Simulation summary

Within r2SCANh, ScNbN2 (space group P63/mmc) is found to have a calculated band gap of 0.44 eV.
MnSi₁₅(CN₂)₈N₁₆ (space group P1, triclinic) was studied in HSE06, where its calculated band gap equals 1.99 eV.
Cs₁₆AgCu₁₅Se₁₆ (space group C2/m, monoclinic) was studied in HSEsol, where its calculated band gap equals 2.44 eV.
Within HSE06, BaRh₂Si₉ (space group C2/c, monoclinic) is found to have a calculated band gap of 0.35 eV.
YSbSe₃ (space group P2₁/m, monoclinic) was studied in HSE06+D3, where its calculated band gap equals 1.24 eV.
Y₄CoCu₃ (space group Pm, monoclinic) was studied in r2SCAN, where its calculated band gap equals 0.00 eV.
Within HSE06, CuMg2InS4 (space group Pmn21) is found to have a calculated band gap of 2.46 eV.
Within r2SCANh, ScAl₃N₄ (space group Amm2, orthorhombic) is found to have a calculated band gap of 4.11 eV.
Ga₄SnSb₂Te (space group I-42m, tetragonal) was studied in HSE06, where its calculated band gap equals 0.66 eV.
Within HSE06, KCaAsTe3 (space group P21/c) is found to have a calculated band gap of 1.37 eV.
Experimentally, PbWO4 (P21/c) has an optical gap of 3.75 eV (6 K, exciton band from reflectance with Kramers-Kronig analysis). raspite (PWO) was studied in HSE06, where its calculated band gap equals 3.93 eV.
Within r2SCAN, SrGa2Si2O8 (space group C2/c) is found to have a calculated band gap of 4.67 eV.